Simulation summary

compound & symmetry & system & experiment & method & remark & result \\
\hline
Sc$_{6}$RuGa$_{2}$ & No. 189 & (10$\bar{1}$0) facet, 13.2 Å film & - & HSE12 & - & computed band gap 0.00 eV \\
La$_{5}$Y$_{3}$S$_{8}$ & No. 166 & Ba replacing La (site 1 of 3), 1 in 10 & - & vdW-DF3-opt2 & - & computed gap between filled and empty levels 0.000 eV \\
Ir$_{2}$PtNiAl$_{4}$ & No. 99 & neutral Ni antisite on the Ir site (8-fold site), 32-atom cell, from the pure elements & - & r2SCAN & - & defect formation energy 0.86 eV \\
CaIn$_{2}$Ga$_{2}$ & No. 139 & neutral Ca self-interstitial, 25-atom cell, from the pure elements & - & HSE06 & doubtful: it includes the strain energy of another functional's geometry & defect formation energy 1.83 eV \\
La$_{2}$Ni$_{2}$GeSi & No. 187 & Co replacing Ni (next to 3 Ge), 1 in 8 & - & SevenNet-0 (machine-learned potential) & - & substitution energy 0.48 eV \\
SbAsP$_{6}$ & No. 146 & - & - & LDA & doubtful: it includes the strain energy of another functional's geometry & energy of mixing from AsP3 and SbP3 in the R3 structure 10.95 meV/atom \\
CaRuO3 & P6322 & - & CaRuO3 (Pnma): Debye temperature 370 K (calorimetric, from low-temperature T^3 term, 3 to 10 K) & HSEsol & - & elastic constant C33 435.5 GPa; elastic constant C44 59.71 GPa; Poisson's ratio (Hill average) 0.298; longitudinal speed of sound in a polycrystal 6.510 km/s; transverse speed of sound in a polycrystal 3.491 km/s; elastic Debye temperature 495.0 K \\
L12 TaIr$_{3}$ & - & Rh replacing Ir, 1 in 24 & - & PBEsol & - & density of states within about 0.4 eV of the Fermi level 0.415 states/eV per atom \\
CrCoB & No. 69 & (110) facet, 7.1 Å film & - & r2SCAN & doubtful & net moment 0.65 μB per atom \\
AgCdInS$_{3}$ & No. 8 & (010) facet, 8.1 Å film & - & r2SCAN+D3(BJ)+SOC & doubtful: it includes the strain energy of another functional's geometry & surface energy 0.54 J/m² \\
Ti2PdSi2 & P4/mbm & neutral Pd-on-Ti antisite, 30-atom cell, from the pure elements & - & MS-B86bl & doubtful: it includes the strain energy of another functional's geometry & defect formation energy 1.03 eV \\
Ba$_{2}$SeH$_{2}$ & No. 164 & - & - & r2SCAN & - & hole mass (harmonic mean over directions) 0.709 m_e \\
MnCoNi$_{2}$ & No. 123 & Ti replacing Mn, 1 in 8 & - & r2SCAN+rVV10 & doubtful: it includes the strain energy of another functional's geometry & substitution energy -0.50 eV \\
LaAuCu2 & R3m & (11-20) surface, 8.6 Å film & - & r2SCAN & - & density of states within about 0.2 eV of the Fermi level 0.580 states/eV per atom \\
Sc$_{9}$Ga$_{3}$O$_{2}$ & No. 164 & - & - & TM & - & density of states within about 0.4 eV of the Fermi level 0.852 states/eV per atom \\
wolframite-type ScTaO$_{4}$ & - & - & - & HSE06 & - & computed widest gap near the Fermi level 5.835 eV; computed gap between filled and empty levels 5.835 eV \\
PtAgF$_{6}$ & No. 148 & neutral Pt antisite on the Ag site, 32-atom cell, from the pure elements & - & r2SCAN & - & defect formation energy 1.07 eV \\
MgPd$_{2}$Cu & No. 123 & neutral Pd vacancy, 32-atom cell & - & r2SCAN+SOC & - & density of states within about 0.4 eV of the Fermi level 0.263 states/eV per atom \\
thortveitite-type In$_{2}$Ge$_{2}$O$_{7}$ & - & Pt replacing In, 1 in 6 & - & rev-vdW-DF2 & doubtful: it includes the strain energy of another functional's geometry & substitution energy 4.45 eV \\
TaSn$_{3}$S$_{4}$Se$_{4}$ & No. 10 & neutral Se vacancy (next to 1 Sn and 2 Ta), 24-atom cell & - & r2SCAN+D3(BJ) & - & mean outward shift of the defect site's first shell of neighbours -0.074 Å; largest shift of a host atom 1.316 Å \\
TaPt$_{6}$Al & No. 123 & neutral Al antisite on the Pt site (next to 8 Pt and 4 Ta), 32-atom cell, from the pure elements & - & r2SCAN & - & defect formation energy 0.48 eV \\
honeycomb Li$_{2}$IrO$_{3}$ & - & Bi replacing Ir, 1 in 6 & undoped Li2IrO3 (C2/m): band gap 0.34 eV (optical conductivity onset) & DSH+SOC & - & computed widest gap near the Fermi level 1.706 eV; computed gap between filled and empty levels 1.102 eV \\
B19 MoRh & - & (100) facet, 6.6 Å film & - & PBEsol & - & density of states within about 0.2 eV of the Fermi level 1.115 states/eV per atom \\
Fe$_{2}$Pd$_{3}$Au & No. 123 & (110) facet, 3.9 Å film & - & r2SCAN & - & mean distance to the nearest neighbour 2.578 Å; distance between the film's outermost nuclei 2.035 Å; shortest distance between two atoms 2.509 Å \\
Ga$_{2}$Sn$_{2}$Bi & No. 139 & (100) facet, 7.7 Å film & - & TM & doubtful: it includes the strain energy of another functional's geometry & surface energy 0.56 J/m² \\
Nb$_{2}$W$_{2}$S$_{5}$Se$_{3}$ & No. 1 & As replacing Se (site 3 of 3), 1 in 6 & - & vdW-DF & - & density of states within about 0.4 eV of the Fermi level 0.560 states/eV per atom \\
H$_{2}$Cd$_{2}$O$_{3}$ & - & neutral O vacancy (6-fold site) in a sheet, 28-atom cell & - & r2SCAN & - & electron affinity 1.50 eV \\
chalcopyrite AgInS$_{2}$ & No. 122 & - & - & BEEF-vdW & - & energy of formation -0.48 eV per atom \\
YSc$_{4}$In$_{2}$N$_{7}$ & No. 12 & - & - & PET-OMat-S (machine-learned potential) & - & bulk modulus 172 GPa \\
Cu$_{2}$Si$_{2}$Sm & No. 12 & silicon-site germanium, 1 in 12 & - & PBEsol & - & lattice constant a 5.687 Å; lattice constant b 9.826 Å; lattice constant c 4.023 Å; mean distance from the doped site to its 5 nearest neighbours 2.435 Å; change in volume per atom 0.601 % \\
La$_{2}$ZnTiO$_{6}$ & No. 14 & (010) facet, 8.4 Å film & - & r2SCAN & - & ionization potential 5.99 eV \\
La$_{3}$FeC$_{3}$ & No. 63 & (001) facet, 13.6 Å film & - & HSE12s & doubtful & work function 2.96 eV \\